{"formula": "In2TiTe4", "sg": "#82", "case": "(001)-oriented surface", "xc": "r2SCAN", "adsorption energy of whole CH4 in r2SCAN [eV]": -0.06}
{"formula": "Mg2Zr3N5", "sg": "#139", "xc": "PBEsol", "formation energy [eV per atom]": -1.58}
{"formula": "Pr6Dy9H4O15F11", "sg": "Amm2", "xc": "HSE06", "remark": "4f levels left out", "theoretical band gap [eV]": 3.70}
{"formula": "HfTeCl3", "sg": "P2/c", "xc": "r2SCAN", "net magnetic moment [μB per atom]": 0.00}
{"formula": "sillenite-type Bi12TiO20", "xc": "G0W0 with spin-orbit coupling", "theoretical band gap [eV]": 3.42, "expt.": "band gap = 3.1 eV (optical absorption edge)"}
{"formula": "TiHg3", "sg": "Cmcm", "xc": "r2SCAN", "formation energy [eV per atom]": 0.05}
{"formula": "InGa3Sb3As", "sg": "#31", "case": "(210)-oriented surface", "xc": "r2SCAN", "ionization potential [eV]": 4.78}
{"formula": "LiCo2Ni", "sg": "#71", "xc": "a learned potential, on slabs that it relaxed and DFT didn't", "mean surface energy of the equilibrium shape, from slabs that a learned potential relaxed and DFT didn't [J/m²]": 1.54, "share of the equilibrium shape on its main form of face, from slabs that a learned potential relaxed and DFT didn't [%]": 33, "flatness of the equilibrium shape, from slabs that a learned potential relaxed and DFT didn't": 1.15, "elongation of the equilibrium shape, from slabs that a learned potential relaxed and DFT didn't": 1.16, "sphericity of the equilibrium shape, from slabs that a learned potential relaxed and DFT didn't": 0.94}